[HSE06] CdHgSe2 (P1), Al substituting for Hg (site 1 of 2), 1 in 8: calculated widest gap near the Fermi level = 0.663 eV, calculated gap between filled and empty levels = 0.000 eV
[DD-RSH-CAM] rubidium hydrosulfide (R3m), Cs_Rb defect, site fraction 1/12: calculated widest gap near the Fermi level = 6.090 eV, calculated gap between filled and empty levels = 6.090 eV
[HSE06] chalcopyrite silver aluminum selenide, Na_Ag defect, site fraction 1/10: calculated widest gap near the Fermi level = 2.387 eV, calculated gap between filled and empty levels = 2.387 eV; vs experiment: undoped AgAlSe2 (I-42d): band gap = 2.55 eV
[HSE06] rhombohedral BiFeO3 (R3c), P substituting for Fe, 1 in 6 (remark: doubtful): calculated widest gap near the Fermi level = 2.049 eV
[sX-LDA] rhombohedral lanthanum aluminate (R-3c), Ni_Al defect, 12.5% Ni doping: calculated widest gap near the Fermi level = 4.374 eV, calculated gap between filled and empty levels = 0.000 eV, net spin moment of the cell = 1 μB, largest spin moment on one atom = 1.607 μB; vs experiment: undoped LaAlO3 (perovskite, R-3c): band gap = 5.6 eV
[HSE06] Al3PSb2 (P3m1), neutral Sb vacancy (site 2 of 4), 36-atom cell (remark: doubtful): calculated widest gap near the Fermi level = 0.364 eV, calculated gap between filled and empty levels = 0.000 eV
[r2SCAN+rVV10] Bi3SbSe3 (P21/m): calculated widest gap near the Fermi level = 0.458 eV, calculated gap between filled and empty levels = 0.458 eV
[HISS+SOC] cubic titanium disulfide (Fd-3m), Se_S defect, 3.12% Se doping (remark: doubtful: the cell isn't fully relaxed): calculated widest gap near the Fermi level = 0.504 eV, calculated gap between filled and empty levels = 0.504 eV; vs experiment: undoped TiS2 (P-3m1): band gap = 0.2 eV (approximate, degenerate semiconductor)
[SCAN0] ordered Cd0.375Hg0.625Te (Cm): calculated widest gap near the Fermi level = 0.936 eV, calculated gap between filled and empty levels = 0.936 eV
[DD-r2SCANH] tetragonal silver gallium sulfide: calculated widest gap near the Fermi level = 2.606 eV, calculated gap between filled and empty levels = 2.606 eV; vs experiment: band gap = 2.62 eV (298 K)
[RS-DDH] KH3O2 (P21/c), neutral Va_H defect (site 1 of 3), supercell of 24 atoms: calculated widest gap near the Fermi level = 5.750 eV, calculated gap between filled and empty levels = 5.750 eV, net spin moment of the cell = 1 μB, largest spin moment on one atom = 0.308 μB
[HSE06] delafossite CuInO2 (R-3m), Mo substituting for In, 1 in 7: calculated widest gap near the Fermi level = 1.338 eV, calculated gap between filled and empty levels = 1.338 eV, net spin moment of the cell = 3 μB, largest spin moment on one atom = 2.546 μB